Simulation summary

According to MACE-MPA-0 (machine-learned potential), Ni4Ti3Al [Im-3m, cubic] has a cell volume per atom of 13.3 Å³ per atom.

At the GW (G₀W₀@PBE) level, rhombohedral WS2 shows a computed bandgap of 1.28 eV. Experiment gives WS2 (R3m) an optical gap of 2.07 eV (3R).

At the PET-OMAD-S+D3(BJ) (machine-learned potential) level, AlCl3 [C2/m] (-1% uniaxial strain along [010]) shows an E_strain of 0.498 meV per atom and a σ_uniaxial (tensile > 0) of -0.749 GPa.

According to revTPSS, Ta2WTiO8 [Pm, monoclinic] has an average DOS within approximately ±0.4 eV of the Fermi level of 0.455 states/eV per atom.

At the HSE level, Sr2TiSnO6 [Fm-3m] shows a computed minimum direct band gap of 4.719 eV.

At the GGA-PBE level, Na2WO4 [Fd-3m] shows a formation energy from the elements of -2.16 eV/atom. In the lab, Na2WO4 (Fd-3m) shows a formation enthalpy of -1547 kJ/mol (cubic, 298 K).

According to GGA-PBE, W2MoSi6 [C222, orthorhombic] (under +4.5% shear between [100] and [001]) has a nearest-neighbor distance averaged over all atoms of 2.544 angstrom, a shortest Si–neighbor distance in the first coordination shell of 2.538 angstrom and a maximum distance from Si to its first-shell neighbors of 2.722 angstrom.

According to PET-OMAD-S (machine-learned potential), Ni3Sn2Bi2 [C2/m, monoclinic] (+4.5% (001) biaxial strain) (remark: doubtful: the cell's symmetry or starting geometry may have kept it from a lower structure) has an E_strain of 24.44 meV per atom and a half-trace of the in-plane stress tensor (compression negative) of 4.315 GPa.

According to MACE-MPA-0 (machine-learned potential), ScHf2Nb [Pmm2, orthorhombic] has a lowest zone-center optical phonon frequency (negative if imaginary) of 37.34 1/cm.

At the PBE+U level, Sc2Mn2O7 [Fd-3m, cubic] shows an a-axis lattice constant of 9.702 angstrom. Experimentally, it has a = 9.597 Å (powder X-ray diffraction).

According to GGA-PBEsol, a 2D sheet of Hf2ZrS2Se4 (uniaxially strained in-plane by +0.75%, normal to a shortest lattice vector) has a computed bandgap of 0.56 eV.

At the AM05 level, cubic perovskite LaCrO3 (remark: not the ground state) shows a largest single-site spin moment (m_max) of 2.630 μB. As measured, LaCrO3 (perovskite, Pnma) has an ordered moment of 2.8 μB (for Cr).

According to LDA, InAlN2 [Cm] (+3% uniaxial strain along [100], other dimensions held) has a computed minimum direct band gap of 1.235 eV. As measured, Al0.5In0.5N (alloy, wurtzite, P63mc) has an optical gap of 2.56 eV (film, sputtered on sapphire, degenerate n-type 10^20-10^21 cm-3, Burstein-Moss shifted).

According to PBEsol0, Ge3Si5 [Amm2, orthorhombic] has a computed bandgap of 1.61 eV.

According to GGA-PBE, a 2D sheet of HfWS2Se2 has a nearest-neighbor distance averaged over all atoms of 2.509 angstrom, an out-of-plane distance between the outermost atoms of 3.327 angstrom, an a-axis lattice constant of 3.485 angstrom, a cell parameter along the b axis of 6.030 angstrom and a mean W-site bond distance (CN = 6) of 2.541 angstrom.

At the GGA-PBEsol level, SrBi2O6 [P-31m, trigonal] ([0001] axis strained uniaxially by +1.5%) (remark: without LO-TO splitting) shows a highest phonon wavenumber at q = 0 (without LO–TO splitting) of 555 1/cm.